Calculated properties

* ordered Hf₀.₄Zr₀.₆N [I4/mmm]: PET-OMat-S (machine-learned potential) (remark: without LO-TO splitting) highest zone-center phonon frequency 503 cm⁻¹
* TaWMo2Se8 [Cm], +1.5% uniaxial strain along [010]: r2SCAN+rVV10 volume 21.2 Å³ per atom
* La₄Bi₃ [I4̄3d]: PBEsol volume 32.9 Å³ per atom
* AlPO4 [I-4], +2.4% uniaxial strain along [110]: AM05 computed smallest direct gap 6.160 eV
* rock-salt PbTe: MS2 longitudinal speed of sound in a polycrystal 3.102 km/s, transverse speed of sound in a polycrystal 1.815 km/s, elastic Debye temperature 186.3 K [expt.: longitudinal speed of sound 2900 m/s (NaCl type), transverse speed of sound 1.6 km/s (NaCl type), Debye temperature 176.7 K (rock salt, 0 K, from elastic constants, ultrasonic wave velocity)]
* ScBN₂ [Pna2₁]: PBEsol computed band gap 1.80 eV
* Cd3S2Se [P3m1]: PET-OMat-S (machine-learned potential) formation energy -0.63 eV per atom
* BaSrZr₂O₆ [Imm2]: CHGNet 0.3.0+D3(BJ) (machine-learned potential) volume 14.6 Å³ per atom
* AgGaO2 [P3m1]: LDA volume 12.6 Å³ per atom [expt.: AgGaO2 (Pna21): volume 13.59 Å³/atom (293 K, diffraction)]
* W₃Mn₃B₄ [Amm2]: optB86b-vdW (remark: doubtful: it includes the strain energy of another functional's geometry) formation energy -0.41 eV per atom
* Zn2HgS2Te [P3m1]: PET-OMAD-S (machine-learned potential) shear modulus (Hill average) 18.39 GPa, Young's modulus (Hill average) 49.67 GPa, elastic constant C11 76.78 GPa, elastic constant C12 37.37 GPa, elastic constant C13 40.88 GPa, elastic constant C33 116.7 GPa
* HfGeO₄ [Pc]: SevenNet-0+D3(BJ) (machine-learned potential) volume 10.5 Å³ per atom [expt.: HfGeO4 (I41/a): volume 10.34 Å³/atom (diffraction)]